Simulation summary

formula, symmetry, case, functional, remark, result, experimental value
ordered AlP0.8Sb0.2, R3m, +1% (0001) biaxial strain, PBEsol, -, lowest zone-centre optic mode frequency (negative when imaginary) 48.05 cm⁻¹; average lattice thermal conductivity at 300 K 25.95 W m⁻¹ K⁻¹; lattice contribution to the thermal conductivity normal to the c axis at 300 K 34.45 W m⁻¹ K⁻¹; lattice thermal conductivity (κxx + κyy + κzz)/3 at 300 K with one isotope per element 26.09 W m⁻¹ K⁻¹, -
Ti6WO12, R-3, -, r2SCAN, -, unit cell dimension a 9.071 Å; c-axis lattice parameter 8.245 Å; crystallographic density Dx 5.622 g/cc; mean nearest-neighbor separation 1.979 Å, -
TiCo2Pt, P4/mmm, -2.25% (001) biaxial strain, PBEsol+DMFT, -, calculated band gap 0.0 eV, -
Ni2Sn3, P-3m1, -, r2SCAN, without LO-TO splitting, top zone-centre optical mode 178 cm⁻¹, -
Cs2SeF2Cl4, I4/mmm, -, HSE06, -, heat of formation -1.5 eV atom⁻¹, -
ordered Ge0.5Si0.5C, R3m, pressure: 10 GPa, r2SCAN+D3(BJ), -, mean atomic volume 11 Å³/atom, -
HfGe2, Cmcm, -4.5% (010) biaxial strain, r2SCAN, -, mean atomic volume 17 Å³/atom, unstrained HfGe2 (Cmcm): volume 18.03 Å³/atom (diffraction)
WGe2, I4/mmm, uniaxial strain ∥ [110]: -0.5%, HSE06, -, lowest zone-centre optic mode frequency (negative when imaginary) 167.0 cm⁻¹, -
HfRh2Cu, Fm-3m, -, r2SCAN-L, -, heat of formation -0.6 eV atom⁻¹, -
MgCa2F6, P-31m, -, r2SCAN, without LO-TO splitting, top zone-centre optical mode 438 cm⁻¹, -
BaPdCuGa, R3m, -, PET-MAD-S 1.6 (machine-learned potential), -, mean atomic volume 23 Å³/atom, -
Sr2ZnCdO2Te2, Cm, -, BEEF-vdW, -, mean atomic volume 26 Å³/atom, -
TaTi2SiC4, P3m1, uniaxial strain ∥ [0001]: -0.8%, OFR2, -, calculated band gap 0.0 eV, -
MgGa2HfO6, R3, -, PBEsol, -, heat of formation -2.5 eV atom⁻¹, -
TaCoAl5, P4/mmm, -, HISS, without LO-TO splitting, top zone-centre optical mode 413 cm⁻¹, -
VInSbF6, P3, -, rVV10, -, magnetic moment 0.3 μ_B/atom, -